compound & space group & theory & remark & theoretical band gap [eV] & expt. \\
\hline
Be2GeO4 & I-42d & HSE06 hybrid DFT & - & 5.9 & - \\
CdSb₂ & No. 33 & r2SCAN meta-GGA & - & 0.9 & - \\
Ca2YCu & Cmcm & r2SCAN meta-GGA & - & 0.0 & - \\
KMgPO4·H2O & Pmn21 & HSE06 hybrid DFT & - & 7.0 & - \\
BaNb₃O₈ & No. 38 & r2SCAN meta-GGA & - & 0.0 & - \\
Suzuki-type Cl₈Li₆Mg & - & HSE06 hybrid DFT & - & 7.5 & - \\
CsRb₂Te₄V & No. 62 & r²SCAN+rVV10 & - & 1.0 & - \\
dimorphite (As4S3) & Pnma & HSE06 hybrid DFT & - & 2.8 & - \\
ordered Ga₀.₂₅Al₀.₇₅N & No. 160 & HSE06 hybrid DFT & - & 4.2 & Ga0.25Al0.75N (alloy, P63mc): band gap = 5.2 eV (film, doped, 295 K, photoluminescence) \\
BeLi₆O₄ & No. 59 & HSE06 hybrid DFT & - & 7.0 & - \\
BiS₃Sb & No. 12 & DD-r²SCANH with spin-orbit coupling & - & 1.4 & - \\
Al₃Ba₃N₅ & No. 198 & HSE06 hybrid DFT & - & 1.9 & - \\
W5Ir2B14 & P21/m & HSE06 hybrid DFT & - & 0.0 & - \\
barium hafnium sulfide & No. 148 & HSE06 hybrid DFT & - & 3.5 & - \\
Mn3Co4Ge & I4/mmm & r2SCAN meta-GGA & - & 0.0 & - \\
Na2Li2CaBi2 & R-3m & HSE06+D3 & - & 1.3 & - \\
AlCuSi & No. 194 & r2SCAN meta-GGA & - & 0.0 & - \\
alpha-MgH2 & P42/mnm & an optimally tuned hybrid & - & 6.3 & - \\
HgMoSe₄W & No. 11 & HSE06 hybrid DFT & - & 0.8 & - \\
chalcopyrite BeGeP₂ & - & r2SCAN meta-GGA & - & 1.1 & - \\
Pr8YGa & P4/mmm & r2SCAN meta-GGA & 4f levels left out & 0.0 & - \\
C₆Hf₂ScTa₃ & No. 12 & r2SCAN meta-GGA & - & 0.0 & - \\
AsBeP & No. 33 & HSE06 hybrid DFT & - & 1.6 & - \\
Li6C3Cl2 & Pbca & HSE06 hybrid DFT & - & 3.5 & - \\